Computed values

ordered HgS$_{0.5}$Te$_{0.5}$ (P3m1), biaxially strained by +1% in the (0001) plane by PBEsol → ΔE vs. the undeformed cell 1.183 meV per atom, mean in-plane stress σ$_{∥}$ (positive = tensile) 0.753 GPa
ZrPtS$_{4}$, freestanding sheet, uniaxially strained in-plane by +2%, normal to a shortest lattice vector by GFN1-xTB (tight binding) (remark: without LO-TO splitting) → highest-frequency Γ mode without LO–TO splitting 305 cm^-1
Sn$_{3}$MoSe$_{6}$Te$_{2}$ (Pm) by r²SCAN (remark: doubtful: it includes the strain energy of another functional's geometry) → E$_{form}$ -0.25 eV/atom
hexagonal Ni$_{2}$In (P6$_{3}$/mmc) by revPBE → average volume per atom 14.8 Å^3/atom; vs experimental value: volume 13.56 Å³/atom (diffraction)